tetragonal Al8Ru [I4/mmm]; LDA (remark: doubtful: it includes the strain energy of another functional's geometry); ΔH_f -0.16 eV atom⁻¹
orthorhombic NaCNS [Pnma], P dopant on a S site, 1 in 8; r²SCAN+D3(BJ); theoretical width of the largest electronic gap close to E_F 2.675 eV; theoretical energy separation between the highest filled and lowest empty states 0.742 eV
tetragonal Ti2GeO6 [P4_2/mnm]; r2SCAN; directional harmonic mean hole mass ⟨1/m_h*⟩⁻¹ 1.806 mₑ
Y6In2CO [Fm-3m], neutral In interstitial, 30-atom cell; AM05; D(E) averaged from about 0.4 eV below to about 0.4 eV above E_F 0.489 states/eV per atom
trigonal AuPdV2S4 [P-3m1], Ta dopant on a vanadium site, 1 in 8; PBEsol+DMFT; maximum PM-phase persistent d-shell moment 0.212 μB; max. d-shell μ_inst 1.799 μB
1T-TiTe2 [P-3m1], sheet, 3 layers; LDA; vacuum work function 5.12 eV; vs measured: TiTe2 (1T-CdI2 type, P-3m1): work function 5.5 eV ((001) face, very-low-energy electron diffraction)
Mg3CdZn2S6 [R3m], neutral Mg vacancy (site 2 of 3), 48-atom cell; HSE06; theoretical width of the largest electronic gap close to E_F 2.248 eV; theoretical energy separation between the highest filled and lowest empty states 0.454 eV; net spin magnetisation per cell 2 μB; max. atomic spin moment m_s 0.368 μB
Ba2Al4Si3Ge [P-4m2], neutral Al vacancy (site 1 of 3), 30-atom cell, from the pure elements; r2SCAN; E_form -0.27 eV